Within PBEsol, SrAs in P-62m is found to have a density of 4.52 g/cm³ and a states at Fermi level of 0.02 per eV per atom. Within HSE06, RbGaH<sub>4</sub> in I4<sub>1</sub>/amd is found to have a calculated least direct gap of 5.76 eV. Within r2SCAN+rVV10, Sr<sub>2</sub>Pr<sub>5</sub>Pt<sub>7</sub> in Cmcm is found to have a formation energy of -1.07 eV/atom. Within r2SCAN+rVV10, NaAlBr4 in I41/a is found to have a lowest optical vibration of 34 cm⁻¹, a highest vibration at Γ, with the longitudinal shift of 427 cm⁻¹ and a frequency of Na in step with its own copies of 108 cm⁻¹. Within r2SCAN+rVV10, Lu<sub>2</sub>HBr<sub>2</sub> in R-3m is found to have a least plasma energy over polarisations of 0.28 eV, a share of sunlight that a flat surface absorbs of 71 %, a plasmonic quality −ε1/ε2 at 633 nm of 0.00, a reflectance at 633 nm of 27 % and a share of daylight that a film 10 nm thick passes of 56 %. Within HSE06, Hg<sub>2</sub>Nb<sub>2</sub>O<sub>6</sub>Se in Fd-3m is found to have a calculated least direct gap of 3.57 eV and a calculated band gap with spin-orbit coupling of 3.14 eV. Within r2SCAN+rVV10, ordered K<sub>0.5</sub>Na<sub>0.5</sub>AsH<sub>2</sub> in C2 is found to have a density of 2.48 g/cm³, an energy above competing phases of 31 meV/atom and a cohesive energy of 2.44 eV/atom. MoRhB in Pnma was studied in time-dependent LDA, where its main peak of electron energy loss by TDDFT equals 27.2 eV. Within r²SCAN, Mg6TiAlB4 in P-6m2 is found to have a formation energy of -0.28 eV/atom. CsZn2(BO3)F2 in R32 was studied in r²SCAN, where its magnetic moment equals 0.00 μB/atom. Within r²SCAN, WOsAl in P4/nmm is found to have a volume of 14.6 Å³/atom. Within r²SCAN, Cs2Tl2V2O7 in P-3m1 is found to have an electron mass in the heaviest direction of 42.05 mₑ, a hole mass in the lightest direction of 0.58 mₑ, a holes' distance to the next band at their edge of 0.77 eV and a holes' least distance to the next band, among the states near their edge of 0.68 eV. BeAlB in F-43m was studied in r²SCAN (remark: only rough, in a semimetal), where its ratio of the second-greatest to the greatest of the three principal plasma energies equals 1. BaCu2SnSe4 in Ama2 was studied in r2SCAN+rVV10, where its volume equals 26.1 Å³/atom. In experiments on it, the volume is 26.37 Å³/atom (298 K, diffraction). CsNaSiF<sub>6</sub> in F-43m was studied in HSE06, where its formation energy equals -3.21 eV/atom. Ti3AlH in Pm-3m was studied in phonons alone in r2SCAN, at 300 K, where its mean free path of electrons at 300 K in r2SCAN equals 2.6 nm. Within r²SCAN, CoAlO<sub>3</sub> in R-3 is found to have a static dielectric constant of 10.4. K<sub>2</sub>BaNb<sub>3</sub>O<sub>9</sub> in P4/mmm was studied in r²SCAN, where its density equals 5.38 g/cm³, its energy above competing phases equals -1 meV/atom, its cohesive energy equals 6.16 eV/atom and its states at Fermi level equals 0.19 per eV per atom. Within r²SCAN, Bi(TeO3)F in P21/m is found to have a calculated band gap of 3.59 eV. 12R-PbI<sub>2</sub> was studied in HSE06+D3, where its volume equals 40.4 Å³/atom. As measured, it has a volume of 41.84 Å³/atom (diffraction). Within r²SCAN, AgMoO<sub>2</sub>(AsO<sub>4</sub>) in Pnma is found to have a calculated Kane energy of the transition across the least direct gap of 0.00 eV. AcRu<sub>2</sub>In<sub>2</sub>B in P4/mmm was studied in PBEsol, where its magnetic moment equals 0.00 μB/atom. Si2SbH in Pnma was studied in r2SCAN+D4, where its calculated least direct gap equals 1.61 eV. Within PBEsol, Y2MgSbPo2 in P-3m1 is found to have a resistivity at 300 K of a square wire 8 nm wide of 65.6 μΩ cm. Within r2SCAN+D4, ZrBr<sub>3</sub> in P6<sub>3</sub>/mcm is found to have a formation energy of -1.60 eV/atom. Measurements on ZrBr3 (P63/mcm) find a formation enthalpy of -636 kJ/mol (hexagonal, 298 K). Within r²SCAN, LaNiNH in Pmmm is found to have a formation energy of -0.76 eV/atom. SrMnGe in P4/nmm was studied in r2SCAN+rVV10, where its density equals 5.02 g/cm³, its energy above competing phases equals -62 meV/atom, its cohesive energy equals 3.74 eV/atom and its states at Fermi level equals 0.00 per eV per atom. Na<sub>2</sub>HgPb in Fm-3m was studied in r2SCAN+rVV10, where its volume equals 25.0 Å³/atom. FeIr<sub>7</sub> in Fm-3m was studied in r²SCAN, where its calculated band gap equals 0.00 eV. RuIrSi<sub>2</sub> in P2<sub>1</sub> was studied in r²SCAN, where its volume equals 13.2 Å³/atom. SrNiAsH<sub>2</sub> in P-6m2 was studied in r²SCAN, where its resistivity at 300 K equals 21.0 μΩ cm. Within r2SCAN with independent particles and HSE06's gap, where absorption reaches 1 per μm, K<sub>4</sub>TiSiS<sub>6</sub> in Cm (gap: HSE06, wavelength: 589, thickness: 500) is found to have a photon energy at which absorption reaches 1 per μm of 3.24 eV.